Task: estimate the GGA-PBEsol result for the (110) surface of Sc4GeTe4 (space group C2/m) (11.3 Å film) (remark: doubtful: the gap is so narrow that the bands may be crossed or inverted).
Answer: theoretical VBM–CBM gap 0.05 eV

Task: estimate the HISS result for alpha-Mg₂C₃(001) surface (7.4 Å thick).
Answer: E_vac − E_VBM 4.31 eV

Task: estimate the GGA-PBEsol result for the point defect Zn_Al× in intermetallic Fe₂ZnAl (space group P4/mmm, No. 123) (32-site supercell, all Δμ = 0 relative to the elemental phases).
Answer: formation energy 0.55 eV

Q: What does HSE12s+SOC give for a (100)-oriented film of strontium palladium silicide SrPd₄Si₄ (with a thickness of about 8 Å, orientation given in the ordered crystal's own axes)?
A: The workfunction is 4.19 eV.

Q: What does EAM (force field) give for intermetallic TiNiCuAl (space group F4̄3m, No. 216)?
A: The single-crystal elastic constant C11 is 91.85 GPa, the single-crystal elastic constant C12 is 95.48 GPa and the single-crystal elastic constant C44 is 64.12 GPa.

Q: What does r2SCAN+rVV10 give for the point defect v_Mn× (next to 2 Al, 6 Mn and 6 V) in intermetallic V₅Mn₆Al (space group Immm, No. 71) (simulation box of 24 atoms) (remark: doubtful)?
A: The electronic density of states near the Fermi level (within about 0.4 eV) is 0.539 states/eV per atom, the spin polarisation near the Fermi level is -5.16 %, the total spin moment per cell is 6.852 μB and the largest atomic spin magnetic moment is 2.898 μB.

Q: What does PBEsol+DMFT give for the point defect S_Te× in VSnS₃Te (space group P3m1, No. 156) (simulation box of 24 atoms)?
A: The maximum long-time d-shell magnetic moment in the paramagnetic phase is 1.099 μB and the largest equal-time local magnetic moment of any d shell is 2.097 μB.

Q: What does GGA-PBEsol give for the point defect S_As in In₂AsSb (space group P4/nmm, No. 129) (site fraction 1/8)?
A: The substitution energy is -0.37 eV.

Q: What does r2SCAN+D3(BJ) give for an isolated sheet of VSiTe (space group P4/nmm, No. 129) (3-layer slab) (remark: doubtful)?
A: The cleavage energy E_cl is 0.57 J/m2.

Task: estimate the r²SCAN result for MgLa₂SiO₆(100) surface (space group I4/m, No. 87) (8.0 Å thick).
Answer: surface energy γ 1.28 J/m2

Task: estimate the GGA-PBEsol result for a neutral Al vacancy in CoAl2F9 (space group P-3m1) (36-atom cell, from the pure elements).
Answer: formation energy 14.66 eV

Q: What does r²SCAN give for the point defect As_P× in Ga₄PAs₂Sb (space group Amm2, No. 38) (simulation box of 32 atoms)?
A: The average outward breathing displacement of the defect's nearest neighbours is 0.062 Å and the largest atomic shift in the host crystal is 0.065 Å.

Task: estimate the GGA-PBEsol result for intermetallic TmAl₃(111) surface (space group Pm3̄m, No. 221) (7.2 Å thick).
Answer: workfunction 3.73 eV

Q: What does GGA-PBEsol give for the point defect Ag_Bi in intermetallic Ga₂SnBi₂ (space group I4/mmm, No. 139) (site fraction 1/10)?
A: The unit-cell edge length a is 3.831 Å, the c is 17.10 Å, the average bond length at the dopant site (13 nearest neighbors) is 3.311 Å and the atomic volume change ΔΩ/Ω_0 is -1.757 %.

Task: estimate the r2SCAN+D3(BJ)-ATM result for the point defect Ag_Ir in iridium nitride IrN₂ (space group P2₁/c, No. 14) (site fraction 1/16).
Answer: substitution energy 3.28 eV

Task: estimate the GGA-PBEsol result for Zr substituting for Nb in NbIr2Rh (space group P4/mmm) (1 in 8).
Answer: substitution energy -0.69 eV

Q: What does SG4 give for Sb substituting for Hf in HfNi2Si2 (space group I4/mmm) (1 in 5)?
A: The substitution energy is 4.11 eV.

Task: estimate the OFR2 result for the point defect Bi_Mg in cubic MgO₂ (site fraction 1/16).
Answer: theoretical largest gap near E_F 1.508 eV and theoretical occupied-unoccupied gap 1.508 eV
In experiments on MgO2 (Pa-3), the optical gap is 4.41 eV (nanostructure, UV-Vis absorption).

Task: estimate the r²SCAN result for the palladium thallium chloride PdTl₂Cl₆ (space group Fm3̄m, No. 225) (remark: doubtful: two programs disagree under PBEsol).
Answer: theoretical VBM–CBM gap 1.20 eV

Q: What does r²SCAN give for the point defect P_O (site 4 of 4) in niobium vanadium oxide NbVO₅ (space group Pnma, No. 62) (site fraction 1/20)?
A: The theoretical largest gap near E_F is 0.648 eV and the theoretical occupied-unoccupied gap is 0.648 eV.

Q: What does r²SCAN give for the point defect V_As× in Al₄AsSb₃ (space group I4̄2m, No. 121) (simulation box of 32 atoms)?
A: The average outward breathing displacement of the defect's nearest neighbours is -0.127 Å and the largest atomic shift in the host crystal is 0.851 Å.

Q: What does HISS give for the (100) surface of magnesium zinc sulfide Mg₂Zn₃S₅ (space group Imm2, No. 44) (3.9 Å thick)?
A: The E_vac − E_VBM is 7.48 eV.

Task: estimate the HSE03 result for the (110) surface of nickel silicide Ni₅Si₂ (space group Cccm, No. 66) (10.0 Å thick) (remark: doubtful: it includes the strain energy of another functional's geometry).
Answer: surface energy γ 1.94 J/m2

Q: What does PET-MAD-S 1.6 (machine-learned potential) give for Cd₂SnGeP₄ (space group I4̄, No. 82)?
A: The atomic volume is 24.0 Å3/atom.